Calculated properties

crystal & symmetry & system & observed & theory & remark & result \\
\hline
CsF6Sb & R-3, no. 148 & (11-20) slab, 3.8 Å film & - & DFT (LDA) & - & γ_surf 0.16 J/m² \\
Si4Ti3V & Pmmm, no. 47 & tantalum replacing titanium (site 3 of 3), 1 in 12 & - & DFT-PBEsol & - & energy of substitution 0.66 eV \\
ordered In0.8Ga0.2As & Imm2, no. 44 & (100) slab, 8.6 Å film & - & PBEsol+D3 & - & electron affinity (EA) 3.98 eV \\
Hf3ZrO8 & Amm2 & neutral O vacancy (site 6 of 6), 24-atom cell, from the pure elements & - & DFT-PBE & - & defect formation enthalpy ΔH_f 6.14 eV \\
rutile MoO2 & P4_2/mnm, no. 136 & - & a = 4.847, c = 2.814 Å (diffraction); MoO2 (monoclinic (distorted rutile), P21/c): density 6.5 g/cm³ & DFT-PBEsol & - & length of lattice vector a 4.616 Å; unit cell dimension c 3.159 Å; crystal density 6.313 g/cc; average distance from each atom to its closest neighbor 1.990 Å; shortest interatomic distance d_min 1.990 Å \\
MnTe2Zn & P-3m1, no. 164 & (10-10) slab, 7.1 Å film & - & DFT-PBE & - & average distance from each atom to its closest neighbor 2.776 Å; film thickness measured between the outermost atomic centers 5.994 Å; shortest interatomic distance d_min 2.725 Å \\
AlB2N3 & Imm2 & (100) surface, 6.8 Å film & - & DFT-PBE & - & VBM depth below vacuum 5.52 eV \\
CdCl3K & Pm-3m, no. 221 & - & - & PBE+D3 & - & calculated bandgap 1.78 eV \\
Ta2NbC3 & Immm & (001) surface, 14.2 Å film & - & DFT-PBE & - & calculated bandgap 0.00 eV \\
Si4TaTi & Amm2, no. 38 & (010) slab, 7.1 Å film & - & DFT-PBEsol & - & γ_surf 2.02 J/m² \\
HfN4NbTa2 & P-6m2, no. 187 & - & - & DFT-PBE & - & density of states within about 0.4 eV of the Fermi energy 0.231 states/eV per atom \\
AlMoTi2 & Fm-3m, no. 225 & (110) slab, 6.7 Å film & - & DFT (LDA) & - & γ_surf 2.44 J/m² \\
Cl6Cs2PbSn & P4/mmm, no. 123 & - & - & DFT-PBEsol & - & formation enthalpy -1.53 eV atom⁻¹ \\
ordered Hf0.25Zr0.5Ti0.25N & P2/m, no. 10 & - & - & DFT-PBEsol & - & length of lattice vector a 5.446 Å; lattice parameter b 3.154 Å; unit cell dimension c 5.482 Å \\
Pd4GeSi & P-6 & neutral Ge vacancy (9-fold site), 36-atom cell & - & DFT-PBEsol & - & density of states within about 0.4 eV of the Fermi energy 0.337 states/eV per atom \\
CdSn2Te3 & P-3m1, no. 164 & - & - & SCAN & doubtful & density of states within about 0.4 eV of the Fermi energy 0.206 states/eV per atom \\
O4TiV & Cmmm, no. 65 & (010) slab, 9.8 Å film & - & DFT-PBEsol & - & average distance from each atom to its closest neighbor 1.875 Å; film thickness measured between the outermost atomic centers 8.871 Å; shortest interatomic distance d_min 1.782 Å \\
ordered Si0.5Ge0.25Sn0.25 & P3m1, no. 156 & (11-20) slab, 8.1 Å film, hydrogen-capped & - & DFT-PBEsol & - & VBM depth below vacuum 4.72 eV \\
As4CZr4 & I4/mmm, no. 139 & - & - & DFT-PBEsol & - & formation enthalpy -0.36 eV atom⁻¹ \\
LiAgTa2O6 & R3 & Cd substituting for Ag, 1 in 4 & - & DFT-PBE & - & calculated largest gap near E_F 2.133 eV; calculated HOMO-LUMO energy gap ΔE_HL 0.000 eV \\
HfMoN2 & P-6m2, no. 187 & (11-20) slab, 7.2 Å film & - & DFT (LDA) & doubtful & density of states within about 0.2 eV of the Fermi energy 0.338 states/eV per atom \\
Ag3Zn & Pm-3m, no. 221 & (111) slab, 11.5 Å film & - & DFT-PBE & - & calculated bandgap 0.00 eV \\
ordered Ga0.5Al0.5Sb & R3m, no. 160 & - & - & DFT-PBE & - & length of lattice vector a 4.402 Å; unit cell dimension c 21.55 Å; crystal density 4.687 g/cc; average distance from each atom to its closest neighbor 2.694 Å; shortest interatomic distance d_min 2.693 Å \\
Ga2H2Sr & P-3m1, no. 164 & (11-20) slab, 8.9 Å film & - & DFT-PBE & doubtful & density of states within about 0.2 eV of the Fermi energy 0.206 states/eV per atom \\